Crystal; Space group; System; Theory; Remark; Result; experimental value
NiK3O2; P4_2/mnm; -; PBEsol; -; "a 6.013 angstrom; c 6.906 angstrom; D_calc 2.766 g/cc; mean NN distance 2.212 angstrom; shortest O nearest-neighbour distance 1.745 angstrom; largest O–ligand distance in the first coordination shell 1.745 angstrom"; -
Ni3In2As; R-3m; constrained to the Mg2Ni3As lattice; r2SCAN+rVV10; -; average DOS within approximately ±0.2 eV of the Fermi level 0.445 states/eV per atom; -
LaKTe4; P4/nbm; -; r²SCAN; without LO-TO splitting; highest Γ-point phonon frequency 179 cm-1; -
AlInBaO4; I4mm; -; RPA@r2SCAN; doubtful: it includes the strain energy of another functional's geometry; formation energy -2.52 eV/atom; -
ordered Hf0.75Zr0.25O2; P-4m2; ε_biax = -1% in the (001) plane; HSE06@PBE; -; calculated bandgap energy 6.51 eV; -
Fe2Ir; Cmcm; -; MACE-MPA-0 (machine-learned potential); not the ground state; formation energy 0.02 eV/atom; -
NiPd5Co4; P2/m; -; EAM (force field); -; frequency of the lowest Γ-point optical mode (negative values denote imaginary frequencies) 58.42 cm-1; -
AlNi5Fe; P4/mmm; -; r²SCAN; "not the ground state; doubtful"; "G_Hill 60.84 GPa; E_Hill 162.5 GPa; elastic tensor component C11 289.2 GPa; elastic tensor component C12 72.39 GPa; elastic tensor component C13 146.7 GPa; elastic tensor component C33 179.5 GPa"; -
NiAl3S6; R-3; constrained to the V3NiS6 lattice; PBEsol; -; magnetization M 0.09 μ_B/atom; -
HMnOI; Pmc2_1; -; PBEsol; -; "directional harmonic mean hole mass ⟨1/m_h*⟩⁻¹ 0.525 mₑ; largest local magnetic moment (spin contribution) 4.370 Bohr magnetons"; -
In2Au4Ca; I4/mmm; (100) plane strained biaxially by -3%, remaining dimensions unchanged; HSE06; -; average DOS within approximately ±0.2 eV of the Fermi level 0.256 states/eV per atom; -
B20 MnGe; -; (111) plane strained biaxially by +2%, remaining dimensions unchanged; HSE06; -; magnetization M 1.48 μ_B/atom; unstrained MnGe (cubic B20 (FeSi type), P213): saturation moment per atom 1 μB (ceramic, high-field magnetisation)